{"compound": "orthorhombic ReRuP", "space_group": "Pnma, orthorhombic", "method": "r²SCAN", "plasmonic quality factor −ε_1/ε_2 at 450 nm": 0.00, "R at 450 nm [%]": 55, "polarization-dependent reflectance difference (450 nm) [points]": 4}
{"compound": "orthorhombic PbMgGeO4", "space_group": "Pnma, orthorhombic", "method": "HSE", "computed band-gap energy [eV]": 4.13}
{"compound": "TaNbSn", "space_group": "Cmcm", "system": "element: Sn", "method": "PBEsol, harmonic", "PBEsol frequency of the lowest zone-center optical mode (imaginary given as negative) [1/cm]": 90, "highest Γ-point phonon frequency without LO-TO splitting (PBEsol) [1/cm]": 225, "min ω_ph(q) over cell-doubling q (PBEsol, < 0 if imaginary) [1/cm]": 49, "most negative phonon frequency (PBEsol, 0 if no imaginary modes) [1/cm]": 0, "maximum phonon frequency (PBEsol) [1/cm]": 225, "average phonon frequency (PBEsol) [1/cm]": 149}
{"compound": "hexagonal Y3Sc2Ge3", "space_group": "P6_3/mcm, hexagonal", "method": "r²SCAN", "crystal density [g/cc]": 5.19, "decomposition energy ΔE_d (compound minus competing phases) [meV atom⁻¹]": 2, "cohesion energy [eV per atom]": 4.93, "electronic density of states at the Fermi level N(E_F) [per eV per atom]": 0.48}
{"compound": "Sr3WO4F4", "space_group": "I-42m", "method": "r²SCAN", "heat of formation [eV per atom]": -3.53}
{"compound": "CsNbN2", "space_group": "Fd-3m", "method": "r2SCAN+rVV10", "crystal density [g/cc]": 4.83, "decomposition energy ΔE_d (compound minus competing phases) [meV atom⁻¹]": 16, "cohesion energy [eV per atom]": 5.33}
{"compound": "cubic Mn4Se3S", "space_group": "P-43m, cubic", "method": "HSE", "computed smallest direct band-gap energy E_g,dir [eV]": 3.17}
{"compound": "Rb2I6BrCl", "space_group": "P1", "method": "r2SCAN+rVV10", "average volume per atom [A^3/atom]": 41.4}
{"compound": "trigonal BaSrCu2Si2", "space_group": "P-3m1, trigonal", "method": "r²SCAN", "average volume per atom [A^3/atom]": 23.8}
{"compound": "tetragonal Pd2HgCd", "space_group": "I4/mmm, tetragonal", "method": "r²SCAN", "magnetic moment [μB/atom]": 0.00}
{"compound": "monoclinic RbC2O2", "space_group": "C2/m, monoclinic", "method": "HSE06, on the structure from r2SCAN, of the electrons alone, at long wavelengths", "birefringence at the HSE06 level": 0.302, "n (HSE06)": 1.603}
{"compound": "B1 KH", "method": "HSE06+D3", "average volume per atom [A^3/atom]": 20.9, "experimental value": "volume 23.15 Å³/atom (diffraction)"}